r²SCAN predicts that SnCuPTe in R3m has a lowest optical phonon at the zone centre (negative if imaginary) of 45.05 cm⁻¹.

r²SCAN+D4 gives CuLa₂LiO₂Te₂ in P-4m2 a lowest optical phonon at the zone centre (negative if imaginary) of 64.29 cm⁻¹, a mean electronic relative permittivity of 6.927, a long-wavelength refractive index (mean over directions) of 2.632 and a birefringence (extraordinary less ordinary index) of -0.122.

r²SCAN predicts that BaTaNbO6 in Cm (-0.75% uniaxial strain along [001]) has a lowest optical phonon at the zone centre (negative if imaginary) of 79.84 cm⁻¹, a mean electronic relative permittivity of 3.786 and a long-wavelength refractive index (mean over directions) of 1.946.

GGA-PBEsol predicts that kesterite-type ZnCu₂GeTe₄ (uniaxial [100] strain of +1%) has a lowest optical phonon at the zone centre (negative if imaginary) of 53.07 cm⁻¹.

r²SCAN gives Al₃Ga₃P₂Sb₄ in P3m1 a lowest optical phonon at the zone centre (negative if imaginary) of 34.52 cm⁻¹.

MACE-MPA-0+D3(BJ) (machine-learned potential) gives Mg₂BrI₃ in Pm (uniaxial [010] strain of -1.5%) a lowest optical phonon at the zone centre (negative if imaginary) of 61.68 cm⁻¹.

r²SCAN+D3(BJ) gives laitakarite (Bi4Se3) in R-3m (-4.5% uniaxial strain along [1-100]) a lowest optical phonon at the zone centre (negative if imaginary) of 21.66 cm⁻¹.

GGA-PBEsol predicts that AlGa₃La in I4mm has a lowest optical phonon at the zone centre (negative if imaginary) of 60.02 cm⁻¹.

GGA-PBEsol predicts that Mo₂MgO₄ in Fd-3m (pressurized to 12 GPa) has a lowest optical phonon at the zone centre (negative if imaginary) of -498.6 cm⁻¹.

r²SCAN predicts that Ni₄Ru₃Co in P4/mmm (remark: doubtful: the cell isn't fully relaxed) has a lowest optical phonon at the zone centre (negative if imaginary) of 81.88 cm⁻¹.

HSE06 predicts that NiZn₂Ba in R3m has a lowest optical phonon at the zone centre (negative if imaginary) of 39.73 cm⁻¹.

SOGGA11 gives wurtzite boron monophosphide (uniaxially strained by -3.6% along [0001], zero transverse strain) a lowest optical phonon at the zone centre (negative if imaginary) of 187.3 cm⁻¹, a mean electronic relative permittivity of 9.463, a long-wavelength refractive index (mean over directions) of 3.076 and a birefringence (extraordinary less ordinary index) of 0.017. As measured, unstrained BP (F-43m) has a refractive index of 3. As measured, unstrained BP (zinc-blende, F-43m) has an electronic permittivity of 8.2.

LDA gives InCa₃O in Pm-3m a lowest optical phonon at the zone centre (negative if imaginary) of 117.2 cm⁻¹.

GGA-PBEsol gives HfTaTi2N4 in Cmmm a lowest optical phonon at the zone centre (negative if imaginary) of 104.9 cm⁻¹.

PET-OMat-S (machine-learned potential) gives ScInAl2N4 in C2/m a lowest optical phonon at the zone centre (negative if imaginary) of 162.2 cm⁻¹, a mean lattice thermal conductivity at 300 K of 10.14 W/(m K) and a mean lattice thermal conductivity at 300 K with a single isotope of each element of 10.15 W/(m K).

GGA-PBEsol predicts that Ti₃Nb in I4/mmm has a lowest optical phonon at the zone centre (negative if imaginary) of 113.8 cm⁻¹.

GGA-PBEsol predicts that AlAg₂Ba in R-3m has a lowest optical phonon at the zone centre (negative if imaginary) of 58.19 cm⁻¹, a resistivity from phonons at 300 K (in the basal plane) of 14.38 μΩ cm, a resistivity from phonons at 300 K (along c) of 93.14 μΩ cm, an electron-phonon coupling constant λ of 0.446 and an electrons' mean free path at 300 K of 7.516 nm.

HSE06+D3(BJ) gives Zr2SSeTe2 in P3m1 a lowest optical phonon at the zone centre (negative if imaginary) of 32.93 cm⁻¹.

GGA-PBEsol gives ZnCu₂Zr in Fm-3m a lowest optical phonon at the zone centre (negative if imaginary) of 139.4 cm⁻¹.

MACE-MPA-0 (machine-learned potential) predicts that Cu₂AgAl in P4mm has a lowest optical phonon at the zone centre (negative if imaginary) of 103.5 cm⁻¹.

r²SCAN predicts that Pd₂Cl₅F₃ in Cm has a lowest optical phonon at the zone centre (negative if imaginary) of 68.22 cm⁻¹.

GGA-PBEsol predicts that Cu₈NbTaTi₂ in C2/m (biaxially strained by +2% in the (010) plane, cell otherwise fixed) has a lowest optical phonon at the zone centre (negative if imaginary) of 80.30 cm⁻¹.

GGA-PBEsol predicts that Y3CoZn2 in P4/mmm has a lowest optical phonon at the zone centre (negative if imaginary) of 68.45 cm⁻¹.

PET-OMat-S (machine-learned potential) predicts that PdO₂F in C222₁ has a lowest optical phonon at the zone centre (negative if imaginary) of 93.79 cm⁻¹.

r²SCAN+D3(BJ) predicts that rutile germanium(IV) oxide has a lowest optical phonon at the zone centre (negative if imaginary) of 163.5 cm⁻¹, a mean electronic relative permittivity of 3.984, a long-wavelength refractive index (mean over directions) of 1.996 and a birefringence (extraordinary less ordinary index) of 0.081. Measurements on GeO2 (P42/mnm) find an electronic permittivity of 4.1 (in the basal plane) and a refractive index of 2.05 (tetragonal, rutile). Measurements on GeO2 (hexagonal, P3121) find a size of the birefringence of 0.04.

r²SCAN predicts that Ruddlesden–Popper Ti₂Sr₃O₇ in I4/mmm ((001) plane strained biaxially by -1.6%) has a lowest optical phonon at the zone centre (negative if imaginary) of 96.78 cm⁻¹, a mean electronic relative permittivity of 4.921, a long-wavelength refractive index (mean over directions) of 2.218 and a birefringence (extraordinary less ordinary index) of -0.063. In experiments on unstrained Ti2Sr3O7 (I4/mmm), the electronic permittivity is 4.7 (powder, infrared reflectivity fit).

r²SCAN+rVV10 gives PbSn₂GeSe₂Te₂ in Pm ((001) plane strained biaxially by +1.6%) a lowest optical phonon at the zone centre (negative if imaginary) of 24.57 cm⁻¹.

Stillinger-Weber (force field) predicts that ZnHgCd₂Se₄ in R3m has a lowest optical phonon at the zone centre (negative if imaginary) of 39.93 cm⁻¹.

r²SCAN gives Mg2Si in Fm-3m (+2.4% uniaxial strain along [001], other dimensions held) a lowest optical phonon at the zone centre (negative if imaginary) of 242.3 cm⁻¹.

PET-OMat-S (machine-learned potential) predicts that TaCrF₆ in Fm-3m has a lowest optical phonon at the zone centre (negative if imaginary) of -67.85 cm⁻¹.

rVV10 gives SnGeSeTe in P2₁/m (uniaxial [010] strain of -1%) a lowest optical phonon at the zone centre (negative if imaginary) of 25.49 cm⁻¹.

r²SCAN gives Bi₂In₄Ca in C2/m a lowest optical phonon at the zone centre (negative if imaginary) of 23.04 cm⁻¹.